1. anosovite-type tantalum(V) nitride: PBE0 a 3.867 Å, b 10.246 Å, cell length c 10.277 Å [expt.: a = 3.893, b = 10.264, c = 10.264 Å (diffraction, on the paper's own axes)]
2. D024 ZrPd3 (P63/mmc): PBEsol a 5.603 Å, cell length c 9.204 Å [expt.: a = 5.612, c = 9.235 Å]